Calculated properties

HSE06 hybrid DFT run on La3Au2Si4 [C2/m], (010) slab, 8.5 Å film finished: calculated energy gap = 0.00 eV
r2SCAN meta-GGA run on 2H-ScCuO2 [P63/mmc], Cr substituting for Sc (Cr(Sc)), 25% Cr finished: net magnetic moment of the simulation cell (spin only) = 3 μB, maximum atom-resolved spin moment = 2.680 μB
vdW-DF3-opt1 run on CuBiS2 [Fdd2], (100) slab, 3.8 Å film finished: CBM depth below vacuum = 3.32 eV
r2SCAN meta-GGA run on KLaSiSe4 [P21], Bi substituting for Si (Bi(Si)), 1 in 4 finished: net magnetic moment of the simulation cell (spin only) = 1 μB, maximum atom-resolved spin moment = 0.249 μB
HSE06 hybrid DFT run on Hg5Zn3Te8 [P1], As substituting for Te (As(Te)) (site 2 of 8), 1 in 16 finished: calculated width of the largest electronic gap close to EF = 0.448 eV, calculated ε(lowest unoccupied) − ε(highest occupied) = 0.000 eV
rVV10 run on PbCdI4 [C2/m] finished: Hill shear modulus = 7.82 GPa, isotropic Young's modulus in the Voigt–Reuss–Hill (VRH) scheme = 20.52 GPa, Poisson's ratio (Voigt–Reuss–Hill average) = 0.311
PBEsol+SOC run on M-GdTaO4, (110) slab, 4.8 Å film finished: net magnetic moment μ = 1.16 μB/atom
DFT (PBEsol) run on NpCu2Ge2 [I4/mmm], Ag substituting for Cu (Ag(Cu)), 1 in 10 finished: unit-cell edge length a = 4.014 Å, c-axis length = 10.30 Å, ⟨d⟩ from the doped site to its 4 NNs = 2.520 Å, relative change in volume per atom = 1.734 %
DFT (PBEsol) run on scheelite HfGeO4, Ru substituting for Hf (Ru(Hf)), 25% Ru finished: net magnetic moment of the simulation cell (spin only) = 2 μB
HSE06 hybrid DFT run on CuZnF5 [C2/c] (remark: not the ground state) finished: calculated width of the largest electronic gap close to EF = 3.597 eV, calculated ε(lowest unoccupied) − ε(highest occupied) = 2.155 eV, maximum atom-resolved spin moment = 1.324 μB
HSE12 run on HfMo2O8, two-dimensional structure finished: calculated width of the largest electronic gap close to EF = 5.314 eV, calculated ε(lowest unoccupied) − ε(highest occupied) = 5.314 eV
r2SCAN+rVV10 run on ZrTiMoCu [F-43m], neutral Cu antisite on the Zr site (Cu(Zr)), 32-atom cell, from the pure elements finished: defect formation energy = 1.37 eV
r2SCAN meta-GGA run on Sr3Mg2Au4Ga2 [P-3m1], neutral Ga antisite on the Mg site (Ga(Mg)), 33-atom cell finished: mean radial shift ⟨Δr⟩ of the defect's first neighbours (negative if inward) = -0.097 Å, maximum displacement of a host atom from its unrelaxed position = 0.145 Å
PET-OMat-S (machine-learned potential) run on Ge7C [Pmm2] finished: ΔEf = 0.26 eV/atom
vdW-DF-cx run on HfAuAg [P4/nmm], neutral Ag antisite on the Au site (Ag(Au)), 24-atom cell finished: near-Fermi-level density of states (DOS, window half-width ≈ 0.4 eV) = 0.403 states/eV per atom
r2SCAN+D3(BJ) run on Cu2STe [P4mm], sheet, 2 layers finished: average nearest-neighbor distance ⟨dNN⟩ = 2.359 Å, geometric thickness (center to center of the outermost atoms) = 8.996 Å, average spacing between adjacent layers = 5.764 Å
r2SCAN meta-GGA run on La2Ni2O5 [P42/m], (101) slab, 8.3 Å film (remark: doubtful: the cell isn't fully relaxed) finished: CBM depth below vacuum = 3.49 eV
HSE06 hybrid DFT run on Nb10Si6C [P-31m], neutral Nb vacancy defect (Vac(Nb)) (site 3 of 3), 34-atom cell finished: near-Fermi-level density of states (DOS, window half-width ≈ 0.4 eV) = 0.356 states/eV per atom
r2SCAN meta-GGA run on Sc2Ge2Se5 [Cm], (010) slab, 10.9 Å film finished: ionization energy = 5.28 eV
PBEsol+SOC run on Ti4VN4 [I4/m] finished: near-Fermi-level density of states (DOS, window half-width ≈ 0.2 eV) = 0.474 states/eV per atom
DFT (PBEsol) run on V4Fe5Al [P4/mmm], (110) slab, 4.0 Å film (remark: doubtful) finished: E_surf = 2.65 J/m^2
PET-OMAD-S (machine-learned potential) run on Ti8C2N3 [C2/m], (110) slab, 10.2 Å film finished: E_surf = 2.35 J/m^2
r2SCAN meta-GGA run on Cs2PbCl6 [P-3m1], (10-10) slab, 12.6 Å film finished: ionization energy = 6.67 eV
HSE06 hybrid DFT run on Sn5Si [Cmc21] (remark: doubtful) finished: calculated energy gap = 0.36 eV
r2SCAN meta-GGA run on Ba4PdCuZn2 [P-6m2], Ga substituting for Zn (Ga(Zn)) (next to 3 Pd), 1 in 8 finished: unit-cell edge length a = 4.528 Å, c-axis length = 17.19 Å, ⟨d⟩ from the doped site to its 3 NNs = 2.598 Å, relative change in volume per atom = 0.285 %
PET-MAD-S 1.6 (machine-learned potential) run on PtB [I4/mmm] finished: volume per atom = 13.9 Å3/atom [measured: PtB (P63/mmc): volume = 9.91 Å³/atom (diffraction)]
r2SCAN+SOC run on CaTi2In4 [I4/mmm] finished: volume per atom = 22.1 Å3/atom
LDA+U run on rhombohedral BiFeO3, Be substituting for Fe (Be(Fe)), 1 in 8 finished: net magnetic moment of the simulation cell (spin only) = 4.001 μB, maximum atom-resolved spin moment = 4.119 μB
HSE06 hybrid DFT run on VZrCN [R-3m] (remark: doubtful: it includes the strain energy of another functional's geometry) finished: ΔEf = -1.02 eV/atom
r2SCAN meta-GGA run on HgZn2S2Se [P3m1] finished: reciprocal of the direction-averaged inverse hole effective mass = 0.287 m_0
r2SCAN meta-GGA run on YPtPdIn [F-43m] finished: unit-cell edge length a = 6.752 Å, theoretical density = 10.90 g/cc, average nearest-neighbor distance ⟨dNN⟩ = 2.924 Å, closest atom–atom distance = 2.924 Å
DFT (PBEsol) run on CaF2 [Fm-3m], Te substituting for Ca, 1 in 8 finished: energy of substitution = 9.67 eV